* C-type La<sub>2</sub>O<sub>3</sub>: PBEsol computed E<sub>gap</sub> 3.39 eV; vs expt.: La2O3 (C-form, Ia-3): optical gap = 5.6 eV (film, onset of strong absorption, UV absorption edge)
* tetragonal Hf1 O6 W1 Yb1 [P4mm]: PBEsol (remark: doubtful; 4f levels left out) computed E<sub>gap</sub> 0.22 eV
* SnTiTe4 [P-3m1], at 6 GPa: rev-vdW-DF2 computed E<sub>gap</sub> 0.00 eV
* GaYO3 [R-3c], on the lattice of GaInO3: r2SCAN computed E<sub>gap</sub> 4.78 eV
* trigonal ordered Cd<sub>0.75</sub>Hg<sub>0.25</sub>S [P3m1]: PBEsol computed E<sub>gap</sub> 0.36 eV
* Sb2 Se2 Sn1 Te2, atomically thin sheet: LDA (remark: doubtful: the gap is so narrow that the bands may be crossed or inverted) computed E<sub>gap</sub> 0.12 eV
* trigonal ordered WS<sub>0.75</sub>Se<sub>1.25</sub> [P3m1], +1.5% (0001) biaxial strain: GFN1-xTB (tight binding) computed E<sub>gap</sub> 0.98 eV
* InGaAl2N4 [I-4]: GW (G₀W₀@PBE) computed E<sub>gap</sub> 3.28 eV
* cubic Cs1 Li1 Mo1 O4 [F-43m]: r²SCAN0 computed E<sub>gap</sub> 7.02 eV; vs expt.: optical gap = 4.2 eV (single crystal, optical absorption edge)
* monoclinic O6 Si1 Sn1 Zr1 [P2]: PBE computed E<sub>gap</sub> 3.47 eV
* α-CsPbCl<sub>3</sub>: PBEsol computed E<sub>gap</sub> 1.95 eV
* monoclinic Au1 In1 Sn1 [Cm], +3% (001) biaxial strain: PBEsol computed E<sub>gap</sub> 0.00 eV
* tetragonal Cl1 Cs2 F1 [P4/mbm], cell parameters taken from Cs<sub>2</sub>FBr: HSE06@PBE computed E<sub>gap</sub> 5.79 eV
* Sc2InAlN4 [P3m1]: GW (G₀W₀@PBE) computed E<sub>gap</sub> 2.43 eV
* rhombohedral O8 P2 Pb2 Sr1 [R-3m]: LDA computed E<sub>gap</sub> 3.89 eV
* trigonal Hf1 S2 Se2 Sn1 [P3m1], under 1 GPa pressure: GW (G₀W₀@PBE) computed E<sub>gap</sub> 1.27 eV